We ran PET-MAD-S 1.6 (machine-learned potential) on WIr [P4/mmm] and found that its softest optical mode frequency at q = 0 (negative if unstable) is 123.5 cm⁻¹.
When AlSb is calculated with PBE+D3(BJ), the volume is 29 Å³ per atom. In experiments on AlSb (F-43m), the volume is 28.86 Å³/atom (diffraction).
When ice VIII (H2O) (biaxial ε∥ = -1%, (001) plane) is calculated with PBE+D3(BJ), the a-axis length is 4.653 Å, the c-axis lattice parameter is 6.798 Å, the density ρ is 1.626 g/cc, the average nearest-neighbor distance is 0.991 Å and the ε⊥ (normal to the (001) plane) is 0.448 %. Experiment gives H2O (ice VIII, I41/amd) a = 4.8, c = 6.99 Å (110 K, metastable at atmospheric pressure). Experiment gives unstrained H2O (ice VIII, I41/amd) a density of 1.5 g/cm³ (98 K, quenched, metastable at 1 atm, X-ray diffraction).
When ordered Rb0.4K0.6Cl [C2/m, monoclinic] (biaxial ε∥ = -2%, (001) plane) is calculated with DFT-PBEsol, the calculated band gap is 5.0 eV.
When ordered Cd0.8Zn0.2Te [Imm2, orthorhombic] is calculated with DFT (LDA) (remark: doubtful: it includes the strain energy of another functional's geometry), the formation energy is -0.3 eV per atom.
We ran DFT-PBEsol on Ti4NbN5 [R-3m, rhombohedral] (+1.6% [0001] uniaxial strain) and found that its mean transverse strain ε_trans is -0.464 %.
When GaAlO3 [Cm, monoclinic] (biaxial ε∥ = +2%, (100) plane) is calculated with HSE06@PBE, the calculated band gap is 4.6 eV. In the lab, GaAlO3 (alloy, R-3c) shows a band gap of 6.45 eV (film, XPS energy-loss onset).
We ran optB88-vdW on WMo2ReS8 [P3m1, trigonal] (+2% (0001) biaxial strain, out-of-plane dimension fixed) and found that its magnetic moment per atom is 0.0 μB/atom.
We ran DFT-r2SCAN on NaAuRe2O8 [I-4] and found that its volume is 14 Å³ per atom.
We ran SevenNet-l3i5 (machine-learned potential) on LaYAl2O6 [R32] and found that its formation energy is -3.3 eV per atom.
When tetragonal BaTiO3 (biaxial ε∥ = -0.5%, (100) plane) is calculated with DFT-PBEsol, the volume is 13 Å³ per atom. In the lab, unstrained BaTiO3 (P4mm) shows a volume of 12.86 Å³/atom (diffraction).
When La2LuAlO6 [R-3] is calculated with DFT (LDA), the a-axis length is 5.639 Å, the c-axis lattice parameter is 13.38 Å, the density ρ is 7.788 g/cc and the average nearest-neighbor distance is 2.021 Å.
We ran RPBE on NbW3S3Se5 [Cm, monoclinic] (-1.5% [001] uniaxial strain) and found that its calculated band gap is 0.0 eV.
When WZ InP is calculated with DFT-HSE06, the calculated band gap is 1.4 eV. Experiment gives InP (P63mc) a band gap of 1.42 eV (nanostructure, 300 K, photoluminescence).
We ran DFT-PBEsol on ordered Hf0.5Ti0.5N [P4/mmm, tetragonal] and found that its bulk modulus B is 291 GPa.
We ran DFT (LDA) on FeMn7C2 [P4/mmm, tetragonal] (remark: doubtful) and found that its DOS at the Fermi level is 0.915 states/eV per atom, its spin polarisation of the electronic states near the Fermi level is 58.59 % and its maximum atom-resolved spin moment is 2.577 μB.
We ran Stillinger-Weber (force field) on ordered Cd0.25Zn0.75S [P3m1, trigonal] (biaxial ε∥ = +3%, (0001) plane) and found that its volume is 22 Å³ per atom.
When a sheet of InBCO is calculated with DFT (LDA), the calculated band gap is 0.8 eV.
When Hf3TiO8 [I-42m] is calculated with DFT-PBEsol, the calculated direct gap Eg,dir is 3.510 eV.
When BaFe2HfO6 [P4/mmm] is calculated with DFT-PBE, the a-axis length is 3.823 Å, the c-axis lattice parameter is 7.604 Å, the density ρ is 7.821 g/cc and the average nearest-neighbor distance is 2.041 Å.
When Mg2CdCaSe4 [Cm, monoclinic] (biaxial ε∥ = +3%, (001) plane) is calculated with HSE06@PBE, the calculated band gap is 2.6 eV.
When ordered Cs0.5K0.5Cl0.5I0.5 [R3m, rhombohedral] is calculated with PET-MAD-S 1.6 (machine-learned potential), the volume is 43 Å³ per atom.
We ran DFT-r2SCAN on L12 LuAl3 [Pm-3m] (+2% biaxial strain in the (001) plane, other dimensions held) (remark: doubtful) and found that its Fermi velocity averaged over the Fermi surface is 7.371 10⁵ m/s.
We ran PET-MAD-S 1.6 (machine-learned potential) on In4GaAlSb6 [P3m1] and found that its volume is 33 Å³ per atom.